Computed values

HSE06 hybrid DFT run on Ba₂MnTeO₆ (Fm3̄m, no. 225) finished: volume per atom = 13.9 Å3/atom [experimental value: volume = 13.82 Å³/atom (2 K, diffraction)]
r2SCAN+rVV10 run on LiScZn₁₇ (R3m, no. 160) finished: modulus of rigidity = 46 GPa, tensile modulus = 118 GPa
r2SCAN+rVV10 run on Ti₃Hg₃O (Fd3̄m, no. 227) finished: modulus of rigidity = 35 GPa, tensile modulus = 96 GPa
the study of adsorption in HSE06 (starting from r2SCAN's structures) run on (141) Ba₂InGaO₅ surface (Imma, no. 74) finished: E_ad of F using HSE06 = -0.74 eV
r2SCAN meta-GGA run on AgGa₅Te₈ (P4̄2m, no. 111) finished: r2SCAN-calculated ε_inf = 10.03
r2SCAN meta-GGA run on Ba₂YInTe₅ (Cmc2₁, no. 36) finished: magnetization M = 0.00 Bohr magnetons per atom
r2SCAN+rVV10 run on Ti3CrCo2 (Cmmm), no spin finished: density ρ = 6.70 g/cm³, energy of cohesion = 4.93 eV/atom, DOS(E_F) = 0.604 per eV per atom
GGA-PBEsol run on (101̄1) chromium gallium carbide MAX phase surface finished: surface energy per unit area = 2.23 J/m^2
PET-MAD run on Zr2TiRh3 (Immm), (001) surface finished: adsorption energy of intact CO from a machine-learned potential, with geometries optimized by the same potential = -1.63 eV
r2SCAN meta-GGA run on MgPd₂Sn₂ (Pmmn, no. 59) finished: density ρ = 8.01 g/cm³, signed distance to the hull of all other phases (positive above) = -5 meV atom⁻¹, energy of cohesion = 3.84 eV/atom, DOS(E_F) = 0.29 per eV per atom
r2SCAN meta-GGA run on (010) YMn₈Fe₄ surface (Cm, no. 8) finished: surface energy per unit area = 1.81 J/m^2
r2SCAN meta-GGA run on Pd₅B₂ (C2/c, no. 15), face: (1 0 0) finished: mean surface energy of the equilibrium morphology = 1.63 J/m^2, surface area fraction of the dominant form on the equilibrium crystal shape = 16 %, flatness of the equilibrium crystal shape = 1.01, elongation of the equilibrium crystal shape = 1.13, sphericity of the Wulff shape = 0.97, formation energy of a 5-nanometer particle = -0.106 eV/atom